## tetragonal AlCr6Si (P4/mmm)
DFT (r2SCAN) results
remark: doubtful
ΔE_f: -0.09 eV per atom

## hexagonal NiPSbZr2 (P63/mmc)
MACE-MPA-0 (machine-learned potential) results
volume per atom: 18.4 A^3/atom

## cubic Bi2O7Sn2, -2% uniaxial strain along [110]
hybrid DFT (HSE06) results
computed minimum direct band gap: 4.193 eV
median photon energy of the optical transitions: 7.492 eV

## monoclinic AgAu3Pd4V4 (C2), +0.5% biaxial strain in the (001) plane
DFT (r2SCAN) results
net magnetic moment μ: 0.57 Bohr magnetons per atom

## tetragonal CoGdIn5 (P4/mmm)
LDA+U results
density of states within about 0.2 eV of the Fermi energy: 0.347 states/eV per atom
spin polarization P close to the Fermi level: -1.51 %
largest atomic spin magnetic moment: 6.939 μB

## Sb4Ta2O11 (P-1)
DFT (r2SCAN) results
unit cell dimension a: 6.664 Å
cell length b: 7.554 Å
unit-cell parameter c: 10.09 Å
density ρ: 6.819 g/cm^3
mean nearest-neighbor separation: 1.980 Å

## monoclinic HfS8SnTiZr (P2/m)
hybrid DFT (HSE06) results
computed minimum direct band gap: 1.416 eV

## YPt2Ge2 (P4/nmm)
r2SCAN+rVV10 results
volume per atom: 18.2 A^3/atom

## Sr2CrTaO6 (P4/mbm), spins ferromagnetic
DFT (r2SCAN) results
volume per atom: 12.3 A^3/atom

## RhPb2 (Fddd)
DFT (PBEsol) results
volume per atom: 21.9 A^3/atom
observed: RhPb2 (I4/mcm): volume 21.64 Å³/atom (diffraction)

## orthorhombic Lu2O7TaY (Cmcm)
PBE0 results
computed band gap E_g: 5.80 eV

## Na2MnSnSe4 (I-4)
hybrid DFT (HSE06) results
net magnetic moment μ: 0.00 Bohr magnetons per atom

## Sr3In3Ge2NbO14 (P321)
MACE-MPA-0 (machine-learned potential) results
volume per atom: 15.5 A^3/atom

## MgLa2CoO6 (R-3), +1.6% uniaxial strain along [0001], other dimensions held
DFT (r2SCAN) results
computed band gap E_g: 0.00 eV

## tetragonal BaCrLi2O4 (I-42m), spins up-up-down-down
PBEsol+U results
net magnetic moment μ: 0.00 Bohr magnetons per atom

## tetragonal Au3Mg4Ru (P4/mmm)
PET-OMat-S (machine-learned potential) results
bulk modulus: 85 GPa

## orthorhombic C2H10N2O5 (P21212), at 2 GPa
rVV10 results
volume per atom: 7.6 A^3/atom
observed: C2H10N2O5 (P21212) at ambient pressure: volume 8.27 Å³/atom (diffraction)

## β-As2Te3 (R-3m), +2.25% biaxial strain in the (0001) plane
HSE06+D3 results
unit cell dimension a: 4.114 Å
unit-cell parameter c: 28.51 Å
density ρ: 6.350 g/cm^3
mean nearest-neighbor separation: 2.859 Å
min. Te–1NN distance: 2.829 Å
distance from Te to its farthest first-shell neighbor: 2.978 Å
observed: unstrained As2Te3 (C2/m): density 6 g/cm³ (300 K); unstrained As2Te3 (R-3m): a = 4.047, c = 29.492 Å (300 K, powder diffraction)

## WNi7 (P-6m2)
RPA@PBEsol results
remark: doubtful: it includes the strain energy of another functional's geometry
ΔE_f: 0.04 eV per atom

## tetragonal CO2 (P42/mnm), at 1 GPa
PBEsol+D3 results
electron effective mass m*: 1.12 m_e

## rhombohedral CdMn3O4 (R-3m)
DFT (r2SCAN) results
net magnetic moment μ: 0.00 Bohr magnetons per atom

## tetragonal HfInPd2 (P4/mmm), +1.5% uniaxial strain along [100], other dimensions held
PET-OMat-S (machine-learned potential) results
wavenumber of the lowest-lying optical phonon at the Brillouin zone centre (negative if imaginary): 74.29 cm-1

## monoclinic GePdPtSi (Pm), +2% uniaxial strain along [001]
DFT (PBEsol) results
density of states within about 0.2 eV of the Fermi energy: 0.270 states/eV per atom
E_strain: 2.743 meV atom⁻¹
applied uniaxial stress (σ > 0 for tension): 2.711 GPa

## hexagonal NScZr2 (P63/mmc)
DFT (PBEsol) results
volume per atom: 17.9 A^3/atom